Computed values

According to optPBE-vdW, Mg1 Pd2 Zr1 (No. 194) has a volume of 18.3 Å³/atom.
At the PBEsol level, BaGeAs2O8 (C2/m) (+1.6% biaxial strain in the (001) plane, other dimensions held) shows a computed band gap of 2.72 eV.
At the revPBE0 level, wurtz-kesterite CZSiS (uniaxial strain ∥ [100]: -1%) shows a computed band gap of 3.91 eV. When unstrained Cu2ZnSiS4 (wurtz-stannite, Pmn21) is measured, the band gap is 2.97 eV (300 K, indirect).
According to HSE06+D3, δ-gallium monoselenide ([11-20], [0001] shear strain component = +1.2%) has a computed band gap of 1.92 eV. In the lab, GaSe (P63mc) shows a band gap of 2.3 eV (film, 3 layers, 77 K, scanning tunnelling spectroscopy).
According to SevenNet-0 (machine-learned potential), Ga4 Nb1 Se8 (No. 12) has an energy of formation of -0.52 eV/atom.
According to EV93, ordered Rb0.4Na0.6Br (No. 12) (remark: doubtful) has a hole mass (harmonic mean over directions) of 1.592 m_e.
According to vdW-DF3-opt2, ScPt2Hg (P4/mmm) has a volume of 17.3 Å³/atom.
According to r2SCAN+SOC, ordered ScGa0.5Al1.5 (No. 166) has an energy of formation of -0.57 eV/atom.
According to MS-B86bl, As1 Mo1 P1 Ta1 (No. 44) (uniaxial strain ∥ [100]: +0.75%) has a density of states within about 0.2 eV of the Fermi level of 0.374 states/eV per atom and a mean Fermi velocity of 4.907 10⁵ m/s.
According to SevenNet-l3i5 (machine-learned potential), K1 N3 O6 Zn1 (No. 146) (remark: without LO-TO splitting) has a top optical phonon of 1416 cm-1.
According to SCAN, ordered SnSe0.5Te0.5 (No. 31) (in the Ge2SeTe lattice) has a computed band gap of 0.00 eV.
According to r2SCAN, As1 Be1 Na1 (No. 194) ((10-10) biaxial strain, ε∥ = +2%, ε⊥ = 0) has an energy relative to the unstrained cell of 5.383 meV/atom and a mean in-plane stress, positive in tension of 2.210 GPa.
At the BEEF-vdW level, Au2 Ba1 S3 Se1 Si1 (No. 5) (ordering with C2 symmetry, 40% of pairs unlike) (remark: doubtful: it includes the strain energy of another functional's geometry) shows an energy of formation of -0.89 eV/atom.
At the PBEsol level, La1 Pt1 Sn2 (No. 11) shows a volume of 24.6 Å³/atom.
At the HSE12 level, Cd2 Ga1 Na1 O4 (No. 121) shows a volume of 14.7 Å³/atom.
According to vdW-DF2, ordered Cd0.2Hg0.8S (No. 82) has a lowest optical phonon at the zone centre (negative if imaginary) of 20.64 cm⁻¹.